Calculated properties

We ran HSE06 on Hf$_{2}$RuZn (space group P4/mmm) and found that its calculated band gap is 0.00 eV. We ran HSE06 on HfTiAu (space group P4/nmm) and found that its calculated band gap is 0.00 eV. We ran rVV10 on Ti$_{2}$S$_{4}$Br$_{3}$Cl (space group P1) and found that its calculated band gap is 0.77 eV. When Mo$_{3}$Si$_{4}$ (space group I4/mmm) is calculated with HSE06, the calculated band gap is 0.00 eV. When SiP (space group C2/m) is calculated with HSE06, the calculated band gap is 1.64 eV. As measured, SiP (Cmc21) has a band gap of 1.71 eV. When Cs$_{5}$AuI$_{4}$ (space group I4/mmm) is calculated with HSE06, the calculated band gap is 3.39 eV. We ran HSE06 on Mg2CdIr9 (space group Imm2) and found that its calculated band gap is 0.00 eV. We ran LDA on Pd2AuIn (space group P4/mmm) and found that its calculated band gap is 0.00 eV. We ran vdW-DF-cx on Au$_{2}$SnSb (space group R3m) and found that its calculated band gap is 0.00 eV. We ran HSEsol on Al$_{3}$B$_{2}$As$_{5}$ (space group Imm2) and found that its calculated band gap is 1.27 eV. When BaLa$_{2}$SnO$_{6}$ (space group R3) is calculated with HSEsol+SOC, the calculated band gap is 4.79 eV. We ran PBEsol on SrCd2O3 (space group Immm) (on the lattice of SrZn2O3) (remark: doubtful: the gap is so narrow that the bands may be crossed or inverted) and found that its calculated band gap is 0.05 eV. When InN (-4.5% biaxial strain in the (10-10) plane) is calculated with HSE06, the calculated band gap is 0.72 eV. Experiment gives unstrained InN (P63mc) a band gap of 0.7 eV (300 K, direct). We ran LDA on Pd$_{4}$Ni (space group I4/mmm) (+2% uniaxial strain along [110], other dimensions held) and found that its calculated band gap is 0.00 eV. When Ir (-0.75% uniaxial strain along [111]) is calculated with HSE06, the calculated band gap is 0.00 eV. As measured, unstrained Ir (Fm-3m) has a band gap of 0 eV (a metal, no gap). When Ca$_{3}$Mg$_{3}$In$_{2}$ (space group P-62m) is calculated with HSE06, the calculated band gap is 0.00 eV.